Simulation summary

Ca$_6$La$_3$Al$_2$GaN$_3$ [C2/m] by PET-MAD-S 1.6 (machine-learned potential) -> volume 24.2 Å^3/atom
Ba2CuZn [P63/mmc] by GGA-PBEsol -> volume 35.4 Å^3/atom
YC$_2$ [Fmmm] by GGA-PBEsol -> volume 13.5 Å^3/atom [observed: YC2 (I4/mmm): volume = 13.95 Å³/atom (diffraction)]
MgLaRhGe$_2$ [I$\bar{4}$m2] by r²SCAN -> volume 19.8 Å^3/atom
AgP$_2$VS$_6$ [P2/c] by rVV10 (remark: not the ground state) -> volume 20.8 Å^3/atom [observed: volume = 20.47 Å³/atom (diffraction)]
Pd2SnP [Pnma] by r²SCAN -> volume 17.8 Å^3/atom
RhAl$_2$ [P$\bar{6}$2m] by GGA-PBEsol -> volume 14.2 Å^3/atom
WMoSe$_2$Te$_2$ [C2/m] by SevenNet-l3i5+D3(BJ) (machine-learned potential) -> volume 22.1 Å^3/atom
Sc2BiTe [C2/m] by HSE -> volume 26.0 Å^3/atom
Bi6SbAs3Se4 [P1] by r²SCAN (remark: doubtful: this method may have relaxed the cell to another structure than the given one) -> volume 30.5 Å^3/atom
Au5ZnSb [P4/mmm] by PET-MAD-S 1.6 (machine-learned potential) -> volume 19.4 Å^3/atom
Ba$_2$CaF$_6$ [Immm] by HSE -> volume 17.7 Å^3/atom
HfTi$_2$Te$_6$ [P$\bar{3}$1c] by rev-vdW-DF2 -> volume 27.6 Å^3/atom
BaSn$_2$Ge$_2$ [I4/mmm] by PET-OMat-S (machine-learned potential) -> volume 29.5 Å^3/atom
Ta2MoCN2 [Pm] by PET-OMAD-S (machine-learned potential) -> volume 11.2 Å^3/atom
NbW2Mo2S10 [Cm] by rVV10 -> volume 18.7 Å^3/atom